DFT results

Crystal; Space group; Case; Theory; Atomic volume [Å³ per atom]; observed
Zn3CoMg2; R-3m; -; PET-OMat-S (machine-learned potential); 15.4; -
BaGeTeO6; P-6c2; -; r2SCAN+D3(BJ)-ATM; 14.5; -
Al5ScY4; P4/mmm; -; r2SCAN; 22.5; -
Co6GaTi2Sc3; Immm; -; PBEsol; 13.3; -
strontium carbide; C2/m; -; PBEsol; 18.7; SrC2 (I4/mmm): volume 19.09 Å³/atom (diffraction)
Mo2W2Ta; I4/mmm; -; MACE-MPA-0 (machine-learned potential); 16.3; -
MgZn3O4; Cmmm; -0.8% uniaxial strain along [100]; vdW-DF-cx; 9.8; -
GaAl3PN2As; Pm; -; HSE06; 15.3; -